DFT results

Formula & Space group & System & expt. & Method & Remark & Result \\
\hline
GeS2 & I41 & - & - & HSE06 & - & magnetization M 0.00 μ_B/atom \\
triclinic Fe$_{4}$Si$_{5}$O$_{5}$(PO$_{4}$)(P$_{2}$O$_{7}$)$_{5}$ & #1 & - & - & r²SCAN+U & - & bulk elastic modulus 51 GPa \\
cubic PbMg$_{2}$O$_{4}$ & #227 & light: lamp, lifetime: 1, gap: HSE06, bands: semilocal & - & HSE06, with r²SCAN's spin-orbit correction & - & computed absorber band gap in the cell 2.14 eV \\
tetragonal GaTi$_{3}$N$_{4}$ & #139 & - & - & r2SCAN & - & volume per atom 9.5 Å3/atom \\
rhombohedral Ba$_{2}$LaBiNi$_{2}$Ru$_{2}$O$_{12}$ & #148 & - & - & r2SCAN & - & formation energy per atom -1.97 eV per atom \\
tetragonal CrCo$_{3}$Ga$_{8}$ & #123 & - & - & r2SCAN & - & density 7.46 g/cm3; atomization energy per atom 3.49 eV per atom; density of states at the Fermi level 0.284 per eV per atom \\
NaCuMnGeO4 & Pc & - & - & DFT (HSE06) & - & HSE06 starting-point band gap for G0W0 1.48 eV \\
monoclinic Cu$_{2}$Zn$_{3}$NiV$_{4}$O$_{16}$ & #12 & - & - & r²SCAN+U & - & formation energy per atom -1.88 eV per atom \\
triclinic Mg$_{3}$NbO$_{5}$ & #1 & - & - & r2SCAN & - & formation energy per atom -2.89 eV per atom \\
Li2C2O4·10H2O & C2/m & - & - & HSE06 & - & computed smallest valence-to-conduction band separation at the same k-point 5.43 eV \\
orthorhombic MgPtSn$_{2}$ & #63 & - & - & r2SCAN & - & density 8.86 g/cm3; E$_{compound}$ − E$_{competing}$ phases 138 meV/atom; atomization energy per atom 3.89 eV per atom; density of states at the Fermi level 0.29 per eV per atom \\
monoclinic CuHg$_{2}$NiO$_{4}$ & #13 & - & - & HSE06 & - & computed smallest valence-to-conduction band separation at the same k-point 1.82 eV \\
triclinic KSr$_{2}$Ni$_{2}$O$_{6}$ & #2 & - & - & r²SCAN+U & - & site magnetic moment (max.) 0.93 μB; magnetization 0.08 T \\
monoclinic Ca$_{3}$CTe & #12 & - & - & r2SCAN & the magnetic order is undecided & site magnetic moment (max.) 0.03 μB; magnetization 0.01 T; spin polarization ratio at the Fermi energy (absolute value) 10 % \\
monoclinic FePdSb$_{4}$ & #10 & double counting: fixed, bands: r2scan, kelvin: 600 & - & r²SCAN+DMFT at 600 K with a fixed double counting & - & minimum of the magnetic-ion character at the VBM and at the CBM (DMFT, 0 if gapless or if the gap is set by a wide band) 0.00 % \\
CaNiAu5As3 & Pca21 & - & - & r2SCAN & - & computed VBM–CBM gap 0.00 eV \\
Cu2Au2TiO4 & P21/m & - & - & r²SCAN+U & - & site magnetic moment (max.) 0.60 μB; magnetization 0.03 T; spin polarization ratio at the Fermi energy (absolute value) 6 % \\
V2(SO4)3 & R-3 & - & - & r²SCAN+U & - & computed VBM–CBM gap 1.39 eV \\
trigonal CaCuNiTe$_{3}$ & #143 & - & - & r2SCAN & - & density 5.84 g/cm3; E$_{compound}$ − E$_{competing}$ phases 76 meV/atom; atomization energy per atom 3.59 eV per atom; density of states at the Fermi level 0.35 per eV per atom \\
PdIn2Se4 & Imma & - & - & r²SCAN+rVV10 & - & volume per atom 24.6 Å3/atom \\
orthorhombic SmRb₃Sb₂ & Ibam & - & - & r²SCAN+rVV10 & - & volume per atom 46.6 Å3/atom \\
orthorhombic Ru$_{2}$TiCrBa$_{3}$RbO$_{12}$ & Cmme & - & - & r2SCAN & - & volume per atom 12.5 Å3/atom \\
cubic Ni$_{2}$FeGa & #225 & - & - & r2SCAN & - & density 8.68 g/cm3; E$_{compound}$ − E$_{competing}$ phases 29 meV/atom; atomization energy per atom 4.44 eV per atom; density of states at the Fermi level 0.92 per eV per atom \\
cubic PdBe(211) surface & #198 & - & - & r2SCAN & - & surface energy per unit area 1.76 J m⁻² \\
orthorhombic TiTaF$_{7}$ & #20 & - & - & r²SCAN+U+rVV10 & - & volume per atom 13.4 Å3/atom \\
high-temperature V3O5 & C2/c & - & volume 10.17 Å³/atom (diffraction) & r²SCAN+U & - & volume per atom 10.2 Å3/atom \\
orthorhombic AlW$_{3}$N$_{5}$(010) surface & #31 & - & - & r2SCAN & - & surface energy per unit area 2.05 J m⁻² \\
PtWCl6 & P-1 & - & - & r²SCAN+rVV10 & - & computed VBM–CBM gap 0.00 eV \\
orthorhombic Cs$_{2}$HgPb & #63 & - & - & HSE06 & - & computed VBM–CBM gap 0.71 eV \\
monoclinic ZnTi$_{2}$GeS$_{6}$ & #8 & - & - & r2SCAN & - & formation energy per atom -1.06 eV per atom \\
tetragonal TiCu$_{3}$Au$_{2}$ & #123 & - & - & r2SCAN & the magnetic order is undecided & site magnetic moment (max.) 0.76 μB; magnetization 0.00 T; spin polarization ratio at the Fermi energy (absolute value) 0.00 %; ferromagnetic stabilization energy relative to the lowest competing magnetic order -2 meV per magnetic atom \\
Cs5CBr4 & P-1 & - & - & r2SCAN & - & magnetization M 0.00 μ_B/atom \\